Simulation summary

Q: What does r2SCAN give for NiAuPb3 in No. 11?
A: The atomic volume is 24.1 A^3/atom.

Q: What does r2SCAN give for In2Zr6P3S6 in R32?
A: The atomic volume is 22.5 A^3/atom.

Task: estimate the r2SCAN result for ScMn6Sn6 in P6/mmm.
Answer: atomic volume 18.7 A^3/atom

Task: estimate the r2SCAN result for YNi4Ga in No. 65.
Answer: atomic volume 13.8 A^3/atom

Q: What does r2SCAN give for Ba10V6O25 in P-6?
A: The atomic volume is 18.3 A^3/atom.

Task: estimate the r2SCAN+rVV10 result for Li2ZnSiTeSe3 in Pmn21.
Answer: atomic volume 23.7 A^3/atom

Q: What does r2SCAN give for Zr3InC2Bi in No. 156?
A: The atomic volume is 18.5 A^3/atom.

Task: estimate the r2SCAN result for ScRhGe in Ima2.
Answer: atomic volume 16.4 A^3/atom

Q: What does r2SCAN give for Gd12Ga4O23 in No. 6?
A: The atomic volume is 14.2 A^3/atom.

Task: estimate the r2SCAN result for NbGe2 in I4/mmm.
Answer: atomic volume 16.3 A^3/atom

Task: estimate the HSE06+D3 result for HgCdZn(SH)S2Cl in No. 6.
Answer: atomic volume 21.8 A^3/atom

Task: estimate the r2SCAN result for In3(PO4)2 in No. 220.
Answer: atomic volume 13.4 A^3/atom
In experiments on In3(PO4)2 (I-43d), the volume is 13.34 Å³/atom (293 K, diffraction).

Task: estimate the r2SCAN+rVV10 result for MoHg7P13 in P-3.
Answer: atomic volume 22.3 A^3/atom

Task: estimate the r2SCAN result for La5Pd3 in No. 140.
Answer: atomic volume 28.0 A^3/atom

Task: estimate the r2SCAN result for TaPt2 in No. 71.
Answer: atomic volume 15.8 A^3/atom
Measurements on TaPt2 (Cmcm) find a volume of 15.90 Å³/atom (diffraction).

Task: estimate the r2SCAN result for SrBiO2I in No. 63.
Answer: atomic volume 23.3 A^3/atom
In the lab, SrBiO2I (Cmcm) shows a volume of 22.80 Å³/atom (diffraction).

Task: estimate the r2SCAN+rVV10 result for In8AsP7 in No. 216.
Answer: atomic volume 25.8 A^3/atom

Q: What does r2SCAN give for Nb3Sb in Pm-3n?
A: The atomic volume is 18.4 A^3/atom.
Measurements on it find a volume of 18.24 Å³/atom (diffraction).

Task: estimate the r2SCAN result for Y9Co8Ga7 in Pm.
Answer: atomic volume 18.8 A^3/atom

Task: estimate the r2SCAN+rVV10 result for Ca7Mg2Sb2Te6 in No. 164.
Answer: atomic volume 30.9 A^3/atom

Q: What does r2SCAN+rVV10 give for SnSiO2F4 in No. 67?
A: The atomic volume is 19.1 A^3/atom.

Task: estimate the r2SCAN result for Si7C6 in P-4m2.
Answer: atomic volume 11.2 A^3/atom

Q: What does r2SCAN give for barium disulfide (BaS2) in No. 15?
A: The atomic volume is 29.8 A^3/atom.
In experiments on it, the volume is 29.04 Å³/atom (diffraction).

Q: What does r2SCAN+rVV10 give for gallium monoselenide (GaSe) in No. 190?
A: The atomic volume is 25.4 A^3/atom.
Experiment gives GaSe (P63/mmc) a volume of 24.24 Å³/atom (diffraction).

Task: estimate the r2SCAN+rVV10 result for IrSbP in No. 4.
Answer: atomic volume 18.5 A^3/atom

Q: What does r2SCAN give for GaHf6N3 in No. 11?
A: The atomic volume is 15.3 A^3/atom.

Task: estimate the r2SCAN+rVV10 result for β-moly disilicide.
Answer: atomic volume 13.2 A^3/atom
Measurements on MoSi2 (I4/mmm) find a volume of 13.42 Å³/atom (diffraction).

Q: What does r2SCAN give for Hf5BN3 in No. 166?
A: The atomic volume is 13.4 A^3/atom.

Q: What does r2SCAN give for MgBeTe2 in No. 33?
A: The atomic volume is 27.8 A^3/atom.

Q: What does r2SCAN+rVV10 give for Mg6GeSe8 in No. 225?
A: The atomic volume is 21.3 A^3/atom.

Task: estimate the r2SCAN result for Na4MoO5 in No. 2.
Answer: atomic volume 12.4 A^3/atom
Measurements on it find a volume of 12.72 Å³/atom (diffraction).

Q: What does r2SCAN+D4 give for GeSi4As in No. 166?
A: The atomic volume is 20.6 A^3/atom.